First-principles data

Ca₅Bi₂O₂ in P4/mmm | SCAN | mean atomic volume: 24.0 Å³/atom
BaSrAgBi in F4̄3m, under biaxial strain of +1% in the (111) plane | DFT (PBEsol) | mean atomic volume: 33.7 Å³/atom
NbSe2 in P63/mmc, -3% uniaxial strain along [1-100] | GFN1-xTB (tight binding) | mean atomic volume: 17.1 Å³/atom; vs experimental value: unstrained NbSe2 (P-6m2): volume = 21.56 Å³/atom (diffraction)
Ga6AlAs6Sb in R3m | r2SCAN meta-GGA | mean atomic volume: 23.6 Å³/atom
Ag₂BiGaSe₄ in P1, Cm ordered phase | r2SCAN meta-GGA | mean atomic volume: 22.7 Å³/atom
PdZnIn₄ in P4/mmm | PET-OMat-S (machine-learned potential) | mean atomic volume: 23.5 Å³/atom
Cd₃CaO₄ in Cmmm | r2SCAN meta-GGA | mean atomic volume: 13.3 Å³/atom
Ir₄Mg₃Si in I4/mmm | DFT (PBEsol) | mean atomic volume: 13.9 Å³/atom
MgZr₃N₄ in Pm3̄m | HISS+SOC | mean atomic volume: 11.5 Å³/atom
Sr₄Al₅La in P4/mmm | HSE06 hybrid DFT | mean atomic volume: 30.1 Å³/atom
Hf₂TaCoSi₄ in Pmm2 | DFT (PBEsol) | mean atomic volume: 15.2 Å³/atom
ReSSe in Cm | r2SCAN+D3(BJ) | mean atomic volume: 19.1 Å³/atom